Calculated properties

Sn<sub>3</sub>MoO<sub>6</sub> (#7) / r2SCAN+rVV10 / formation energy from the elements: -1.8 eV atom⁻¹
CoGaAl<sub>2</sub> (#164), without spin polarization / r2SCAN / formation energy from the elements: -0.3 eV atom⁻¹
RhTi<sub>4</sub>N<sub>3</sub> (#107) / r2SCAN / formation energy from the elements: -1.6 eV atom⁻¹
CuScO<sub>3</sub> (#161) / r2SCAN / formation energy from the elements: -2.2 eV atom⁻¹
LaAcCu2O6 (R32) / r2SCAN+U / formation energy from the elements: -2.3 eV atom⁻¹
MgTi<sub>4</sub>Fe<sub>2</sub> (#139) / r2SCAN / formation energy from the elements: 0.1 eV atom⁻¹
Co<sub>3</sub>NiIr<sub>5</sub>Pt (#6) / r2SCAN / formation energy from the elements: 0.0 eV atom⁻¹
NiSi<sub>2</sub>Sb (#156) / r2SCAN+rVV10 / formation energy from the elements: -0.2 eV atom⁻¹
potassium fluoride (#63), without spin polarization / r2SCAN / formation energy from the elements: -2.9 eV atom⁻¹ [measured: KF (Fm-3m): formation enthalpy -568.7 kJ/mol (298 K, thermochemical table)]
Ga<sub>5</sub>Si (#12) / r2SCAN / formation energy from the elements: 0.1 eV atom⁻¹
LiGdHfO<sub>4</sub> (#129) / r2SCAN / formation energy from the elements: -3.4 eV atom⁻¹
NiIn<sub>2</sub>O<sub>5</sub> (#63) / r2SCAN+U / formation energy from the elements: -1.4 eV atom⁻¹
MnFe<sub>5</sub>B<sub>3</sub> (#63) / r2SCAN / formation energy from the elements: -0.2 eV atom⁻¹
Ni<sub>2</sub>Bi (#139) / r2SCAN+rVV10 / formation energy from the elements: 0.3 eV atom⁻¹
Zn<sub>3</sub>Mo<sub>2</sub>N<sub>4</sub> (#156) / r2SCAN / formation energy from the elements: -0.4 eV atom⁻¹
boron trioxide (#9) / r2SCAN / formation energy from the elements: -2.5 eV atom⁻¹ [measured: B2O3 (phase not stated): formation enthalpy -1273 kJ/mol, or -2.639 eV/atom (298 K)]